{"compound": "Fe2O3", "space_group": "P-1", "method": "r2SCAN+U", "volume [Å³/atom]": 11.0, "measured": "Fe2O3 (R-3c): volume 10.06 Å³/atom (diffraction)"}
{"compound": "Tl3HgTeO5", "space_group": "P-1, #2", "method": "r2SCAN+rVV10", "density [g/cm³]": 8.88, "cohesive energy [eV/atom]": 3.32}
{"compound": "GdAlB4", "space_group": "Cmmm, #65", "method": "DFT-r2SCAN", "bulk modulus [GPa]": 179}
{"compound": "Li4ScMgBi3", "space_group": "C2221, #20", "method": "DFT-HSE06", "computed least direct gap [eV]": 1.68}